When Ag2CuF4 (space group Cmce) (-0.5% biaxial strain in the (001) plane) is calculated with DFT-PBEsol, the mh* (harmonic average over directions) is 1.588 m_0, the maximum spin magnetic moment on a single atom is 0.637 μ_B, the elastic strain energy is 0.174 meV per atom and the mean in-plane stress (negative in compression) is -0.322 GPa.

We ran DFT (LDA) on Sn2SeS3 (space group Pmc21) (same cell size and shape as Pb2SeS3) and found that its calculated E_gap is 0.00 eV.

Measurements on C4H10Br2CuN10 (P-1) at ambient pressure find a volume of 11.06 Å³/atom (295 K, diffraction). We ran HSE06+D3(BJ) on C4H10Br2CuN10 (space group P-1) (at 2 GPa) and found that its mean atomic volume is 9.8 Å³ per atom.

We ran rev-vdW-DF2 on Ta2HfS4Te2 (space group P3m1) and found that its ΔEf is -0.94 eV per atom.